First-principles data

rock-salt BaS (space group Fm-3m) / QSGW / calculated min. direct gap: 4.255 eV; vs experiment: smallest direct gap = 3.94 eV (NaCl type, single crystal, 2 K, direct gap at X point)
C₆H₃F₅O₃Se (space group P-1, #2), at 0.5 GPa / r2SCAN+D3(BJ) (remark: doubtful: two programs disagree under rVV10) / lattice constant b: 5.101 Å / cell parameter along the c axis: 16.90 Å
Mo₃NbSSe₇ (space group Pm, #6) / rev-vdW-DF2 / enthalpy of formation: -0.76 eV/atom
InPt₂Y₂ (space group Immm, #71) / PET-OMat-S (machine-learned potential) / volume per atom: 22.3 Å^3/atom
RuScSr₂O₆ (space group Fm-3m, #225) / PBEsol (remark: not the ground state) / electronic density of states near the Fermi level (within about 0.4 eV): 0.304 states/eV per atom / spin polarization ratio near the Fermi energy: 17.56 % / max. atomic spin moment ms: 1.571 Bohr magnetons; vs experiment: RuScSr2O6 (P21/c): ordered moment = 1.97 μB (for Ru, 3 K, neutron powder diffraction)
Ni₂Mg (space group Pnma, #62), on the lattice of MgPd2 / PBEsol / electronic density of states near the Fermi level (within about 0.4 eV): 1.568 states/eV per atom / spin polarization ratio near the Fermi energy: -7.66 % / max. atomic spin moment ms: 0.074 Bohr magnetons
BaSiO3 (space group P212121) / PBEsol / volume per atom: 15.8 Å^3/atom
CdBaNaSb (space group P-43m, #215) / r2SCANh+SOC (remark: doubtful: it includes the strain energy of another functional's geometry) / energy relative to the ordered F-43m structure: 54.50 meV atom⁻¹
HgAg₂SbTe₄ (space group I-42m, #121) / WC (remark: doubtful: it includes the strain energy of another functional's geometry) / enthalpy of formation: 0.02 eV/atom
TaNbMo2 (space group Pmmm) / SOGGA / electronic density of states near the Fermi level (within about 0.2 eV): 0.644 states/eV per atom / average Fermi velocity: 7.035 10⁵ m/s
GaHgIr₂ (space group P4₂/mmc, #131) / PBEsol / enthalpy of formation: 0.12 eV/atom
layered perovskite MnK₂F₄ / PBEsol+DMFT / calculated band gap: 6.00 eV
rock-salt GaN (space group Fm-3m) / r2SCAN / lattice constant a: 4.225 Å / crystallographic density Dx: 7.376 g/cm³ / average nearest-neighbor distance ⟨dNN⟩: 2.112 Å; vs experiment: GaN (P63mc): density = 6.095 g/cm³
SnZnNi₆ (space group P-6m2, #187) / PBEsol / calculated band gap: 0.00 eV
Fe₂La₂SiGe₃ (space group Pm, #6) / HISS / calculated band gap: 0.00 eV
NiTlF₃ (space group Pm-3m, #221), on the lattice of TlPdF3 / r2SCAN+rVV10 / net magnetization: 0.40 μB per atom; vs experiment: unstrained NiTlF3 (6H, P63/mmc): saturation moment per atom = 0.084 μB (77 K)